| Formula | Space group | System | expt. | Theory | Remark | Result |
|---|---|---|---|---|---|---|
| monoclinic PdPt$_{5}$GeSi$_{5}$ | Pm, no. 6 | - | - | r2SCAN | - | density of states N(E) averaged over approximately E$_{F}$ ± 0.4 eV 0.173 states/eV per atom |
| monoclinic PbCd$_{3}$Se$_{4}$ | Cm, no. 8 | ε$_{biax}$ = +1.2% in the (100) plane | - | PW91 | doubtful: the k-points may have missed a band edge, or a crossing of bands | effective mass of electrons 0.30 m0 |
| hexagonal Zr$_{3}$O | P6$_{3}$22, no. 182 | ε$_{biax}$ = +1.5% in the (10-10) plane | - | r2SCAN | doubtful: the average over energy may be far from the value at the Fermi level itself, and can even change the other way | density of states N(E) averaged over approximately E$_{F}$ ± 0.2 eV 0.645 states/eV per atom |
| MgCuClBr3 | - | sheet | - | BLYP | doubtful | vacuum work function 6.17 eV |
| rhombohedral InBAsSb | R3m, no. 160 | under an applied pressure of 2 GPa | - | PET-OMat-S (machine-learned potential) | - | volume 21.1 Å³ per atom |
| trigonal SnGeSi$_{4}$ | P3m1, no. 156 | - | - | r2SCAN | - | effective mass of electrons 0.28 m0 |
| rhombohedral EuAgO$_{2}$ | R-3m, no. 166 | - | - | LDA | - | net spin moment 1.50 μ_B/atom |
| tetragonal Ta$_{4}$N$_{5}$ | I4/m, no. 87 | ε$_{biax}$ = +1% in the (110) plane | - | PBEsol | - | volume 11.2 Å³ per atom |
| cubic BaTiO$_{3}$ | Pm-3m, no. 221 | in the unit cell of SrTiO$_{3}$ | unstrained BaTiO3 (tetragonal perovskite, P4mm): highest zone-centre phonon = 520 cm⁻¹ (powder, 300 K, Raman spectroscopy) | PBEsol | without LO-TO splitting | top zone-centre optical mode 517 cm⁻¹ |
| trigonal CaZnO$_{2}$ | P3m1, no. 156 | - | - | PBEsol | - | theoretical density 3.967 g cm⁻³; mean NN distance 2.036 Å; unit-cell edge length a 3.493 Å; length of lattice vector c 16.33 Å; average distance from the Ca site to its 4 nearest neighbors 2.181 Å |
| rhombohedral KNaI$_{2}$ | R-3m, no. 166 | - | - | RPBE | without LO-TO splitting | top zone-centre optical mode 135 cm⁻¹ |
| MnP-type PdSi | Pnma | - | volume = 14.51 Å³/atom (diffraction) | PET-OMAD-S (machine-learned potential) | - | volume 14.5 Å³ per atom |
| orthorhombic SnSi$_{2}$O$_{6}$ | C222, no. 21 | - | - | PBEsol | - | unit-cell edge length a 5.217 Å; b 9.554 Å; length of lattice vector c 5.874 Å; theoretical density 3.073 g cm⁻³; mean NN distance 1.654 Å |
| rhombohedral Sn$_{3}$SiO$_{8}$ | R-3, no. 148 | ε$_{biax}$ = -1% in the (0001) plane | - | PBEsol | - | volume 10.0 Å³ per atom |
| rhombohedral ZnCdGeSiO$_{6}$ | R3, no. 146 | - | - | r2SCAN | - | calculated min. direct gap 3.362 eV |
| MgZn2O3 | Cmc21 | Cmc21 order with 56% unlike pairs | - | MACE-MPA-0 (machine-learned potential) | - | E$_{rel}$ (reference: Cmc21 ordering, 33% unlike pairs) -3.933 meV/atom |